When Sc2RhIn (#225) is calculated with r2SCAN+rVV10, the formation energy per atom is -0.69 eV/atom.
We ran r2SCAN+rVV10 on the (1 0 1) face of Ba4BiAsO (#107) and found that its γ_surf is 0.59 J m⁻².
We ran r2SCAN+rVV10 on alpha-SnS (Pnma) and found that its ρ is 5.10 g/cm3, its E_hull (compound itself excluded from the hull) is -87 meV per atom and its E_coh per atom is 3.79 eV/atom. Measurements on SnS (Pnma) find a density of 5.2 g/cm³ (herzenbergite, from X-ray cell) and a cohesive energy of 682 kJ/mol (heats of formation).
When BiRuO5 (#1) is calculated with r2SCAN+rVV10, the shear modulus of elasticity is 14 GPa and the modulus of elasticity is 35 GPa.
When ZrSnF6 (#13) is calculated with PBE0, the total magnetic moment per atom is 0.00 μ_B/atom.
We ran Boltzmann transport at a constant relaxation time (r2SCAN's bands fitted to HSE06's, with spin-orbit coupling) on SrBi2Te4 (#166) (temperature: 600, bands: hse06) and found that its intrinsic (undoped) thermoelectric power at 600 K is -190 uV/K.
We ran DFT (r2SCAN) on the (0 0 1) face of CuCoS4 (#14) and found that its γ_surf is 0.41 J m⁻².
When LiPd6In8 (#148) is calculated with DFT (r2SCAN), the shear modulus of elasticity is 41 GPa and the modulus of elasticity is 107 GPa.
We ran r2SCAN+rVV10, at 300 K with vibrations on Ti2Ge (P63/mmc) and found that its V(300 K) from r2SCAN with phonon contributions is 15.65 A^3/atom.
We ran G0W0@r2SCAN on Mg4Ta6O19 (#197) and found that its computed lowest direct QP bandgap (G0W0, before subtracting the exciton binding energy) is 4.93 eV.
We ran anisotropic Eliashberg theory in r2SCAN on Mo2GaC MAX phase (P63/mmc) and found that its r2SCAN superconducting critical temperature from the anisotropic Eliashberg equations with any spin–orbit coupling (SOC) correction applied is 10.8 K.
We ran r2SCAN+rVV10 on Tl2Nb3Cl9 (#12) and found that its atomic volume is 25.0 A^3/atom.
When HgBeTe2 (I-42d) is calculated with hybrid DFT (HSE06), the computed Eg is 1.83 eV.
When Sr2Ir2In (#15) is calculated with DFT (r2SCAN), the formation energy per atom is -0.44 eV/atom.
We ran DFT (r2SCAN) on SrIn2As2 (#194) and found that its bulk elastic modulus is 50 GPa.
When Sb2O3 (#227) is calculated with HSE06, with r2SCAN's spin-orbit correction, the computed energy gap of the photodiode's absorbing layer is 3.96 eV.
When Sc5Ru3 (#193) is calculated with DFT (r2SCAN), the ρ is 5.82 g/cm3, the E_hull (compound itself excluded from the hull) is 93 meV per atom, the E_coh per atom is 5.33 eV/atom and the density of states at the Fermi level is 0.67 per eV per atom.
We ran DFT (r2SCAN) on ScPt2Si (#63) and found that its charge-current spin polarization Pj (majority spin positive) is 0.00 %, its lowest intraband plasma frequency over all polarization directions is 2.87 eV, its maximum plasma frequency over all directions is 5.00 eV, its resistivity × mean free path (ρλ) is 22.5 10⁻¹⁶ Ω m², its ρλ along the best axis is 13.2 10⁻¹⁶ Ω m² and its (ρλ)_max (worst axis) is 35.4 10⁻¹⁶ Ω m².
When ordered MgGe0.5Si0.5N2 (#31) is calculated with hybrid DFT (HSE06), the computed Eg is 4.00 eV.
When Ag2CdGeS4 (Pmn21) is calculated with derived from AMSET without the carriers' screening of phonons (r2SCAN's bands fitted to HSE06's, with spin-orbit coupling), and from the phonons' Boltzmann equation (r2SCAN), the maximum p-type thermoelectric figure of merit at 600 K (κL scaled from 300 K) is 0.57.
We ran hybrid DFT (HSE06) on CuTaO3 (#12) and found that its computed Eg is 2.88 eV. Measurements on CuTaO3 (R-3c) find a band gap of 2.23 eV (powder, diffuse reflectance).
We ran Boltzmann equation in the hybrid HSE06 on AgIn2AsTe2 (#119) (temperature: 300) and found that its average κL at 300 K (HSE06, BTE) is 2.67 W/m·K, its lowest principal lattice thermal conductivity (LTC) at 300 K from an HSE06 phonon BTE calculation is 1.69 W/m·K, its highest-to-lowest directional ratio of lattice thermal conductivity κl at 300 K obtained by solving the BTE with HSE06 is 1.87 and its mean frequency-normalised phonon linewidth at 300 K from HSE06 Boltzmann transport is 2.85 %.
We ran r2SCAN, from the Fermi surface on MoAl4 (#65) and found that its average plasma frequency is 5.15 eV.
When CaCd2O3 (#71) is calculated with phonons at Γ and the response to a field (r2SCAN), the ε_static as supplied to AMSET is 16.1 and the effective phonon energy for polar optical scattering is 61 meV.